DFT results

formula, symmetry, system, method, remark, result, lab value
tetragonal ordered CuIn0.5Ga0.5Te2, I-4, -, HSE06 hybrid DFT, -, calculated band gap Eg 1.20 eV, "CuIn0.5Ga0.5Te2 (alloy, I-42d): band gap = 1.27 eV (film, optical absorption)"
tetragonal Ga3BAs4, P-4m2, keeping the Ga3BP4 lattice, r²SCAN0, -, calculated minimum direct band gap 1.807 eV, -
ZnS, P3m1, -, DFT (PBEsol), -, wavenumber of the lowest-lying optical phonon at the Brillouin zone centre (negative if imaginary) 27.40 1/cm; ⟨ε∞⟩ 6.083; orientationally averaged refractive index in the long-wavelength limit 2.466; ne − no 0.004, "ZnS (phase not stated): refractive index = 2.3 (visible spectrum); ZnS (wurtzite, P63mc): size of the birefringence = 0.004 (single crystal, at 1400 nm); ZnS (zincblende, F-43m): electronic permittivity = 5.07"
tetragonal RbKCdO2, I4mm, -, DFT (PBEsol), -, harmonic average of the effective mass of holes over crystal directions 1.971 mₑ; Voigt–Reuss–Hill shear modulus 12.83 GPa; Young's modulus (Voigt–Reuss–Hill average) 33.64 GPa; elastic tensor component C11 39.01 GPa; elastic tensor component C12 16.25 GPa, -
orthorhombic Au5Ag, Cmmm, +1% [010] uniaxial strain, HSE06 hybrid DFT, -, mean density of states in a window of roughly ±0.2 eV centred on EF 0.222 states/eV per atom, -
Pd7Sb, Fm-3m, -, MACE-MPA-0 (machine-learned potential), without LO-TO splitting, highest Γ-point phonon frequency 206 1/cm, -
trigonal ordered SnS0.5SeTe0.5, P3m1, -, r²SCAN+D3(BJ), -, mean density of states in a window of roughly ±0.2 eV centred on EF 0.154 states/eV per atom, -
cubic Fr2LuAgI6, Fm-3m, -, r²SCAN+SOC, -, formation energy -1.53 eV atom⁻¹, -